Computed values

[PW91] Ta3FeS6 [P6322], spins ferromagnetic: density of electronic states g(E) within roughly 0.4 eV on either side of the Fermi level = 0.377 states/eV per atom, spin polarization near the Fermi level = 6.13 %, largest single-site spin moment (m_max) = 0.607 μB
[EAM (force field)] Fe2PtNi [Pmmm]: GH = 42.69 GPa, modulus of elasticity (Hill average) = 118.0 GPa, Poisson's ratio (Voigt–Reuss–Hill average) = 0.382, aggregate compressional wave velocity VP = 4.177 km s⁻¹, polycrystalline transverse sound velocity = 1.824 km s⁻¹, Debye temperature (elastic) = 269.2 K
[SevenNet-l3i5 (machine-learned potential)] WZ indium(III) phosphide (remark: without LO-TO splitting): maximum zone-center phonon frequency (no LO-TO splitting) = 332 cm-1; vs expt.: InP (F-43m): highest zone-centre phonon 304 cm⁻¹ (at room temperature, by Raman scattering, on a single crystal)
[GGA-PBE] C3HfTa2 [C2/m]: E_form = -0.80 eV/atom
[rVV10] rock-salt niobium mononitride, at 4 gigapascals: atomic volume = 10.9 A^3/atom; vs expt.: NbN (Fm-3m) at ambient pressure: volume 10.47 Å³/atom (diffraction)
[GGA-PBE] Ge2NbO8Y [I-4]: electron effective mass m* = 1.76 m₀
[EAM (force field)] Fe4Ni [Fmmm]: atomic volume = 11.5 A^3/atom
[rev-vdW-DF2] BCZn [P-6m2]: density of electronic states g(E) within roughly 0.2 eV on either side of the Fermi level = 0.224 states/eV per atom, mean Fermi speed = 10.84 10⁵ m/s